Computed values

Formula & Method & Volume [Å³ per atom] & lab value \\
\hline
bcc Ta & DFT-r2SCAN & 18.1 & volume 18.06 Å³/atom (diffraction) \\